Simulation summary

With GW (G₀W₀@PBE), we obtain for ordered Si0.5Ge0.5 (Pm) ([001] axis strained uniaxially by -3%) (remark: doubtful: the step to a band edge, which was taken from another method's bands, may not hold here) a computed E_gap of 0.49 eV. In experiments on Si0.5Ge0.5 (alloy, amorphous), the optical gap is 1.43 eV (film, hydrogenated a-Si,Ge:H, about 50 at.% Ge, magnetron sputtered, Tauc plot).
Calculations on ordered Mg0.5Zn0.5O (P3m1) (pressurized to 10 GPa) with GW (G₀W₀@PBE) yield a computed minimum direct band gap of 3.350 eV. In experiments on Mg0.5Zn0.5O (alloy, P63mc), the band gap is 4.5 eV (film).
With DFT-HSE06, we obtain for SrPbTi2O6 (Imm2) (remark: doubtful: the step to a band edge, which was taken from another method's bands, may not hold here) a computed E_gap of 3.60 eV. In the lab, Pb0.5Sr0.5TiO3 (alloy) shows an optical gap of 3.55 eV (film).
Calculations on Na6SnWO8 (P2) with DFT-PBEsol yield a formation energy from the elements of -1.89 eV/atom.
With BLYP, we obtain for rutile VO2 (P42/mnm) a total magnetic moment per atom of 0.33 μB per atom.
Calculations on Li8GeO6 (R-3) with SevenNet-0+D3(BJ) (machine-learned potential) yield an elastic constant C44 of 79.94 GPa, a Poisson's ratio (Hill) of 0.264, an isotropic aggregate V_P of 7.895 km s⁻¹, a transverse sound velocity v_t of the polycrystalline aggregate of 4.474 km s⁻¹ and a θ_D from the mean sound velocity of 742.5 K.
Calculations on CdPbSSe (R3m) (+0.5% biaxial strain in the (11-20) plane) with DFT-PBEsol yield an effective mass of electrons of 0.21 m0.
With MACE-MPA-0 (machine-learned potential), we obtain for K3TaNb2O9 (Cm) ((100)-plane biaxial strain: +1%) an atomic volume of 13.7 Å^3/atom.
Calculations on ordered W0.5Mo0.5S1.75Te0.25 (P3m1) with PBE+D3(BJ) yield a unit cell dimension a of 3.190 angstrom, a length of lattice vector c of 24.63 angstrom, a mass density of 6.972 g/cm3, a ⟨d_NN⟩ of 2.432 angstrom, a shortest W–neighbor distance in the first coordination shell of 2.414 angstrom and a first-shell W bond distance (max.) of 2.416 angstrom.
With DFT-r2SCAN, we obtain for Zr4C3N (Pm-3m) a DOS within ~0.2 eV of E_F of 0.178 states/eV per atom, a G_VRH of 183.3 GPa, a Hill-averaged Young's modulus of 438.5 GPa, an elastic constant C11 of 498.6 GPa, an elastic constant C12 of 111.1 GPa and an elastic constant C44 of 176.7 GPa.
Calculations on LiBaBi (P-6m2) with MS2 yield a harmonic mean of the directional hole effective masses of 0.114 m0.
Calculations on Ga2AlN3 (Cmc2_1) ((001)-plane biaxial strain: -2.4%) with DFT-PBEsol yield a first-shell Al bond distance (max.) of 1.889 angstrom and a perpendicular strain ε_⊥ along the (001) normal of 1.196 %.
Calculations on ZrSn4S10 (P-3m1) (-1.6% biaxial strain in the (0001) plane) with HSE06@PBE yield a computed minimum direct band gap of 2.263 eV.
With DFT-PBE, we obtain for Nb2FeCo3 (P6_3/mmc) a highest spin magnetic moment among all atomic sites of 1.800 Bohr magnetons.
Calculations on beta-SnSe (+1.5% (010) biaxial strain, out-of-plane dimension fixed) with rev-vdW-DF2 yield a harmonic mean of the directional hole effective masses of 0.092 m0, a strain energy of 4.438 meV/atom and an avg. in-plane stress (+ = tension) of 1.731 GPa. In the lab, unstrained SnSe (orthorhombic, distorted NaCl, Pnma) shows a hole mass of 0.15 m_e.
Calculations on TiO2(B) with DFT-PBEsol yield a minimum optical phonon frequency ω_min at the Γ point (imaginary modes negative) of 121.4 1/cm and an average electronic part of the relative permittivity of 6.121. When TiO2 (rutile, P42/mnm) is measured, the electronic permittivity is 7.37 (weighted mean over directions).